trigonal SiGe (P3m1)
functional: r2SCAN
V/N: 21 A^3/atom

tetragonal HfZr3O8 (I-42m), -1.2% biaxial strain parallel to (001)
functional: PBE
strain energy: 5.618 meV/atom
mean in-plane stress σ∥ (positive = tensile): -6.646 GPa

rhombohedral Ba3AsPO8 (R3m), +4.5% uniaxial deformation along [0001]
functional: PBE
direction-averaged hole mass mh (harmonic mean): 3.022 m0
strain energy: 8.284 meV/atom
σ (uniaxial, tension positive): 3.663 GPa

β-GaN
functional: GW (G0W0 from PBE)
calculated electronic band gap: 2.9 eV
experimental value: band gap 3.3 eV (zincblende, 0 K, direct)

orthorhombic Pb3SeO6 (Cmcm)
functional: rVV10
V/N: 20 A^3/atom

rhombohedral Hf4WC5 (R-3m)
functional: PBE
formation energy per atom: -0.8 eV/atom

rhombohedral Ti2CN (R-3m)
functional: optB86b-vdW
calculated electronic band gap: 0.0 eV

alpha-Sn (Fd-3m)
functional: PBE
mean density of states in a window of roughly ±0.2 eV centred on EF: 0.077 states/eV per atom

cubic perovskite BaTiO3, +1.2% biaxial strain parallel to (001)
functional: PET-OMat-S (machine-learned potential)
V/N: 13 A^3/atom
experimental value: unstrained BaTiO3 (Pm-3m): volume 12.89 Å³/atom (diffraction)

cubic CsRbCuInCl6 (F-43m)
functional: PBEsol
calculated electronic band gap: 0.0 eV

tetragonal La2YTi3O9 (P4/mmm)
functional: MACE-MPA-0 (machine-learned potential)
formation energy per atom: -3.3 eV/atom

cubic Y4Sb2Se3 (P-43m), constrained to the Y4Sb2Te3 lattice
functional: PBE
direction-averaged hole mass mh (harmonic mean): 0.211 m0